Simulation summary

[r2SCAN+rVV10] C7H16F3NO3S (P-1), P = 2 GPa: electron band mass = 1.10 m_0
[r2SCAN meta-GGA] ordered ZnS0.4Se0.4Te0.2 (C2/m): average volume per atom = 19.5 Å^3/atom
[PET-OMat-S (machine-learned potential)] Li8Hg (I4/mmm): arithmetic mean of the Voigt and Reuss shear moduli = 8.02 GPa, Young's modulus (Voigt–Reuss–Hill average) = 20.87 GPa, elastic constant C11 = 31.65 GPa, elastic constant C12 = 5.75 GPa, elastic constant C13 = 14.75 GPa, elastic constant C33 = 23.54 GPa
[GGA-PBEsol] 9R-BaRuO3 (R-3m): average volume per atom = 13.4 Å^3/atom; vs expt.: volume = 13.78 Å³/atom (diffraction)
[rev-vdW-DF2] TiMo2S4Te2 (P3m1): average volume per atom = 21.1 Å^3/atom
[PET-MAD-S 1.6 (machine-learned potential)] Hf5Zn2Al (I4/mmm), fixed Ti5Zn2Al cell: elastic constant C44 = 118.5 GPa, polycrystalline Poisson's ratio ν (Hill average) = 0.326, polycrystalline longitudinal sound velocity = 4.685 km/s, shear sound speed (polycrystalline) = 2.379 km/s, θ_D from elastic constants = 315.4 K
[GGA-PBEsol] K3Tl2Br5 (I4/mmm): average volume per atom = 35.2 Å^3/atom
[r2SCAN meta-GGA] cubic KCdF3 (Pm-3m): average volume per atom = 17.0 Å^3/atom; vs expt.: KCdF3 (Pnma): volume = 16.13 Å³/atom (diffraction)
[HSE06 hybrid DFT] ZrRuSi (Pnma), +2.4% uniaxial strain along [001]: electronic density of states near the Fermi level (within about 0.4 eV) = 0.251 states/eV per atom
[r2SCAN meta-GGA] Ti2Co3Ni2Al3 (P4mm), +1.5% uniaxial strain parallel to [100]: net magnetic moment μ = 0.32 μB per atom
[TASK] HfMo2S8 (P-3m1): hole conductivity effective mass (directional harmonic mean) = 0.753 m_0
[GGA-PBEsol] NaPbCoH6 (F-43m): softest optical mode frequency at q = 0 (negative if unstable) = 88.00 cm⁻¹
[HISS] Rh6PdCu (C2/m), +1.5% biaxial strain in the (001) plane: electronic density of states near the Fermi level (within about 0.4 eV) = 0.788 states/eV per atom
[SevenNet-0 (machine-learned potential)] LiAs3O8 (C2/m): average volume per atom = 12.7 Å^3/atom
[HSE06 hybrid DFT] hexagonal CsNiF3, ferromagnetically ordered: largest on-site spin moment = 1.762 μ_B; vs expt.: CsNiF3 (P63/mmc): ordered moment = 2.26 μB (for Ni, neutron diffraction)
[HISS+SOC] K2Al3 (I4/mmm), fixed K2In3 cell: theoretical smallest direct gap = 0.731 eV
[r2SCAN+D3(BJ)] C2H6Br2SSe (P2_1/c), P = 1.5 GPa: a = 6.395 Å, lattice constant b = 6.800 Å, cell length c = 15.38 Å, D_calc = 3.060 g/cc, average nearest-neighbor distance = 1.493 Å, shortest C nearest-neighbour distance = 1.084 Å; vs expt.: C2H6Br2SSe (P21/c): a = 6.518, b = 6.895, c = 16.17 Å (single crystal, 100 K, single-crystal X-ray diffraction, on the paper's own axes)
[r2SCAN meta-GGA] Co2Ge3 (C2/c): heat of formation = -0.02 eV per atom
[PET-OMat-S (machine-learned potential)] MnCoAl4O8 (F-43m) (remark: not the ground state): polycrystalline longitudinal sound velocity = 8.182 km/s, shear sound speed (polycrystalline) = 4.126 km/s, θ_D from elastic constants = 639.5 K
[r2SCAN meta-GGA] Rh7Sn3 (C2/m), P = 6 GPa: a = 14.14 Å, lattice constant b = 4.012 Å, cell length c = 5.525 Å, D_calc = 11.84 g/cc, average nearest-neighbor distance = 2.680 Å, shortest Rh nearest-neighbour distance = 2.616 Å
[GGA-PBEsol] CoNi12Cu3 (P4/mmm) (remark: without LO-TO splitting): maximum zone-center phonon frequency (no LO-TO splitting) = 297 cm⁻¹
[DFT-LDA] CsAgS3 (C2/c): electron band mass = 0.50 m_0
[mBEEF] C15 NbCr2 (Fd-3m), P = 1.5 GPa: electronic density of states near the Fermi level (within about 0.2 eV) = 1.073 states/eV per atom
[MACE-MPA-0 (machine-learned potential)] NbV5 (P-3m1): arithmetic mean of the Voigt and Reuss shear moduli = 22.96 GPa, Young's modulus (Voigt–Reuss–Hill average) = 65.96 GPa, elastic constant C11 = 210.2 GPa, elastic constant C12 = 168.7 GPa, elastic constant C13 = 155.4 GPa, elastic constant C33 = 189.8 GPa